Computed values

r2SCAN predicts that anatase titanium(IV) oxide has an electronic permittivity by r2SCAN of 6.01. Experimentally, it has an electronic permittivity of 6.25 (anatase, single crystal, from square of refractive index). r2SCAN predicts that B4 Mo1 Os1(1 1 1) [Pmma, #51] has a work function of 5.00 eV. r2SCAN predicts that Al4 N8 Si3 [R3m, #160] (temperature: 300, grain: 20) has a lattice thermal conductivity in its best direction at 300 K by the Boltzmann equation in r2SCAN of 92.07 W/(m K), a mean lattice thermal conductivity with one isotope of each element at 300 K by the Boltzmann equation in r2SCAN of 91.95 W/(m K), a share of the heat-carrying phonons' scattering that is by four-phonon collisions at 300 K by the Boltzmann equation in r2SCAN of 1.4 %, a free path beyond which half of the heat is carried at 300 K by the Boltzmann equation in r2SCAN of 168.3 nm, a lattice thermal conductivity along a at 300 K by the Boltzmann equation in r2SCAN of 92.07 W/(m K) and a lattice thermal conductivity along b at 300 K by the Boltzmann equation in r2SCAN of 92.07 W/(m K). r2SCAN+U predicts that Cu3 Mn3 O8 [P4_32_12, #96] has a magnetic moment of 0.57 μB/atom. r2SCAN+U predicts that Ba4 Ni1 O5 [Immm, #71] has a shear modulus of 43 GPa and a Young's modulus of 110 GPa. r2SCAN gives Ba2La2MgTi3O12 [R-3] a density of 6.08 g/cm³, an energy above competing phases of 8 meV/atom and a cohesive energy of 6.56 eV/atom. r2SCAN+rVV10 gives Ag1 S2 Sc1 [P-3m1, #164] a shear modulus of 24 GPa and a Young's modulus of 64 GPa. r2SCAN predicts that Ba2 K1 P1 [R-3m, #166] has a bulk modulus of 9 GPa. r2SCAN, harmonic predicts that Ba1 La1 O6 Sc1 Zr1 [C2/m, #12] has a lowest optical phonon at Γ (negative if imaginary) by r2SCAN of 47 cm⁻¹, a highest phonon at Γ without the LO shift by r2SCAN of 752 cm⁻¹, a lowest phonon among the waves that double the cell (negative if imaginary) by r2SCAN of 52 cm⁻¹, a most imaginary phonon (negative, or 0 if there is none) by r2SCAN of 0 cm⁻¹, a top of the phonon spectrum by r2SCAN of 754 cm⁻¹ and a mean phonon frequency by r2SCAN of 297 cm⁻¹. r2SCAN predicts that pyrite-type plumbic oxide has a formation energy of -0.93 eV/atom. Measurements on PbO2 (rutile, P42/mnm) find a formation enthalpy of -277 kJ/mol (298 K). r2SCAN gives gamma-YPS [P2_1/c, #14] a volume of 12.9 Å³/atom. Measurements on Y2Si2O7 (C2/m) find a volume of 12.92 Å³/atom (280 K, diffraction). r2SCAN+rVV10 predicts that Rh2 S3 Sn3 [R-3, #148] has a volume of 20.6 Å³/atom.